First-principles data

Q: What does PET-OMat-S (machine-learned potential) give for RuCoNi$_2$Si$_8$ (No. 10) (at 7.5 GPa)?
A: The atomic volume is 13.1 Å³ per atom.

Task: estimate the DFT-PBE result for La2FeAlO6 (R-3).
Answer: atomic volume 11.4 Å³ per atom

Task: estimate the MACE-MPA-0 (machine-learned potential) result for Nb$_2$VN$_3$ (No. 71).
Answer: atomic volume 10.3 Å³ per atom

Task: estimate the GFN1-xTB (tight binding) result for Co$_3$Ni$_2$Si$_{10}$ (No. 12) (+2.4% biaxial strain in the (001) plane).
Answer: atomic volume 14.3 Å³ per atom

Q: What does r²SCAN+rVV10 give for NbWSTe3 (P3m1)?
A: The atomic volume is 24.4 Å³ per atom.

Q: What does MEAM (force field) give for MgAl$_2$ (No. 227) (+1.5% biaxial strain in the (001) plane)?
A: The atomic volume is 19.2 Å³ per atom.

Q: What does PW91 give for ordered In$_{0.375}$Ga$_{0.625}$N (No. 6) (+1.5% biaxial strain in the (001) plane)?
A: The atomic volume is 13.7 Å³ per atom.

Task: estimate the DFT-PBE result for GdB2C2 (P4/mbm).
Answer: atomic volume 10.6 Å³ per atom

Q: What does PET-OMat-S (machine-learned potential) give for ordered PdGe$_{0.375}$Si$_{0.625}$ (No. 8)?
A: The atomic volume is 15.7 Å³ per atom.

Task: estimate the DFT-PBEsol result for TaNbO$_5$ (No. 26).
Answer: atomic volume 17.2 Å³ per atom

Q: What does DFT-PBEsol give for SnCdS$_2$ (No. 166)?
A: The atomic volume is 21.8 Å³ per atom.

Q: What does revPBE+D3(BJ) give for Ge$_2$SiC (No. 115) (+2% biaxial strain in the (001) plane)?
A: The atomic volume is 16.6 Å³ per atom.

Q: What does rVV10 give for Hf$_2$ZrVSe$_8$ (No. 164)?
A: The atomic volume is 24.6 Å³ per atom.

Q: What does DFT-PBEsol give for tetragonal ZrOS (+3% uniaxial strain along [110])?
A: The atomic volume is 13.6 Å³ per atom.
In the lab, unstrained ZrOS (P213) shows a volume of 15.40 Å³/atom (diffraction).

Task: estimate the PET-OMat-S (machine-learned potential) result for PdAg$_3$Au$_2$Sn$_2$ (No. 6) (-0.5% biaxial strain in the (010) plane).
Answer: atomic volume 18.8 Å³ per atom

Task: estimate the Stillinger-Weber (force field) result for ordered Cd$_{0.5}$Hg$_{0.25}$Zn$_{0.25}$Se (No. 8).
Answer: atomic volume 26.5 Å³ per atom